First-principles data

| formula | symmetry | case | method | remark | result | measured |
|---|---|---|---|---|---|---|
| Ga3PAsSb | Cm | - | HSE06@PBE | - | calculated band gap 1.12 eV | - |
| Pt3PdGeSi3 | Pm | +1.5% biaxial strain in the (100) plane | revTPSS | - | density of states within about 0.2 eV of the Fermi level 0.268 states/eV per atom | - |
| orthorhombic FeS2 | - | +1% biaxial strain in the (001) plane | DFT-LDA | doubtful | static permittivity 27.9 | unstrained FeS2 (Pa-3): static permittivity = 26.31 (infrared reflectivity oscillator fit) |
| tetragonal perovskite BaTiO3 | - | +1% biaxial strain in the (001) plane | PW91 | - | volume 13.4 Å³/atom | unstrained BaTiO3 (P4mm): volume = 12.85 Å³/atom (diffraction) |
| LaAlO3 | Pm-3m | on the lattice of LaCrO3 | WC | - | calculated smallest direct gap 3.478 eV | unstrained LaAlO3 (R-3c): band gap = 5.6 eV (single crystal, optical measurement) |
| Sn5ZnO6 | Pmm2 | - | optB88-vdW | doubtful: it includes the strain energy of another functional's geometry | energy of formation -1.41 eV/atom | - |
| ZrSiO4 | F-43m | - | HSE03 | - | calculated smallest direct gap 6.146 eV | - |
| Li4BaN2 | I41/amd | +1% biaxial strain in the (110) plane | PBE+D3(BJ) | - | mean electron mass 0.29 m_e | - |
| NbW3Se8 | Pmm2 | +1.2% uniaxial strain along [100] | GFN1-xTB (tight binding) | - | density of states within about 0.4 eV of the Fermi level 0.305 states/eV per atom; energy relative to the unstrained cell 1.254 meV/atom; uniaxial stress, positive in tension 1.701 GPa | - |
| zinc-blende InP | F-43m | -2% biaxial strain in the (001) plane | PBE+D4 | - | hole mass (harmonic mean over directions) 0.127 m_e; energy relative to the unstrained cell 5.690 meV/atom; mean in-plane stress, positive in tension -1.816 GPa | unstrained InP (sphalerite, F-43m): hole mass = 0.4 m_e |
| PtMg2 | Fm-3m | - | PET-OMat-S (machine-learned potential) | - | bulk modulus 74 GPa | - |
| InAlP2 | P-4m2 | +0.8% biaxial strain in the (001) plane | HSE06@PBE | - | calculated smallest direct gap 2.305 eV | Al0.5In0.5P (alloy, F-43m): smallest direct gap = 2.61 eV (film, 6e+17 carriers per cm³, p-type cladding layer in laser structure, photoreflectance) |
| TiAg | P4/nmm | on the lattice of TiCu | DFT (PBEsol) | - | mean distance to the nearest neighbour 2.601 Å; mean distance from the Ag site to its 9 nearest neighbours 2.655 Å | - |
| W2Mo2STe7 | Pm | +2% uniaxial strain along [100] | rev-vdW-DF2 | - | longest distance from S to its first shell of neighbours 2.458 Å; mean transverse strain -0.406 % | - |
| Cd3Al2O6 | R3m | - | DFT-LDA | - | energy of formation -2.18 eV/atom | - |
| Al6P5As | P3m1 | -1% biaxial strain in the (0001) plane | DFT (PBEsol) | without LO-TO splitting | top optical phonon 477 cm-1 | - |
| BaGeMoO6 | P312 | - | r2SCAN meta-GGA | - | hole mass (harmonic mean over directions) 2.721 m_e | - |
| MnFe2Co | C2/m | -1.2% uniaxial strain along [100] | SevenNet-0 (machine-learned potential) | doubtful: it relaxed to a cell whose proportions differ from the given one's by over 8% | volume 10.9 Å³/atom | - |
| Pb2HfTiO6 | P4mm | +2% biaxial strain in the (001) plane | B3LYP | - | calculated smallest direct gap 4.457 eV | - |
| anatase TiO2 | - | - | DFT (PBE) | - | energy of formation -3.07 eV/atom | formation enthalpy = -224.6 kcal/mol (anatase, 298 K) |
| IrNi | P4/mmm | - | DFT (PBEsol) | - | density of states within about 0.2 eV of the Fermi level 1.214 states/eV per atom; mean Fermi velocity 3.944 10⁵ m/s; shear modulus (Hill average) 145.5 GPa; Young's modulus (Hill average) 377.3 GPa; elastic constant C11 510.2 GPa; elastic constant C12 202.1 GPa | - |
| HfNi5 | F-43m | -3% uniaxial strain along [110] | DFT (PBE) | doubtful | spin polarisation near the Fermi level -12.91 %; largest spin moment on one atom 0.160 μB | - |
| MgHf2O5 | Cmcm | on the lattice of MgTi2O5 | DFT (PBE) | - | mean distance to the nearest neighbour 1.934 Å; mean distance from the Hf site to its 6 nearest neighbours 2.027 Å | - |
| PbSi5C5Sn | P3m1 | - | SevenNet-l3i5 (machine-learned potential) | - | shear modulus (Hill average) 54.33 GPa; Young's modulus (Hill average) 142.0 GPa; elastic constant C11 259.4 GPa; elastic constant C12 95.17 GPa; elastic constant C13 50.18 GPa; elastic constant C33 206.7 GPa | - |
| PtO2 | - | sheet | DFT (PBE) | - | electron affinity 5.34 eV | - |
| CaAu2In | Fm-3m | on the lattice of YAu2In | DFT (PBE) | without LO-TO splitting | top optical phonon 194 cm-1 | - |
| Hf7CN6 | R-3m | -2% biaxial strain in the (0001) plane | DFT (PBEsol) | - | density of states within about 0.4 eV of the Fermi level 0.266 states/eV per atom; energy relative to the unstrained cell 14.67 meV/atom; mean in-plane stress, positive in tension -10.57 GPa | - |
| BaSrLaRuO6 | R3 | -1.5% biaxial strain in the (0001) plane | DFT (PBE) | - | strain normal to the (0001) plane 1.576 % | - |
| HfZrO4 | P-421m | - | r2SCAN meta-GGA | doubtful | mean electron mass 0.87 m_e | - |
| BiSbTe3 | P3m1 | at 2 GPa | r2SCAN+D3(BJ) | - | change in volume -5.262 % | - |
| LiBiPb2O6 | R3 | - | DFT (PBEsol) | - | calculated smallest direct gap 1.214 eV | - |
| Ga3Se2S | - | free-standing 2D crystal | r2SCAN meta-GGA | - | calculated band gap 2.60 eV | - |